Computed values

formula	symmetry	case	functional	atomic volume [A^3/atom]	experiment
platinum(II) sulfide (PtS)	P42/mmc, No. 131	biaxially strained by +1.5% in the (001) plane	DFT-PBEsol	18.6	unstrained PtS (P42/mmc): volume 18.36 Å³/atom (diffraction)
YLuSi2O7	C2, No. 5	under 6 GPa pressure	DFT-PBEsol	12.2	-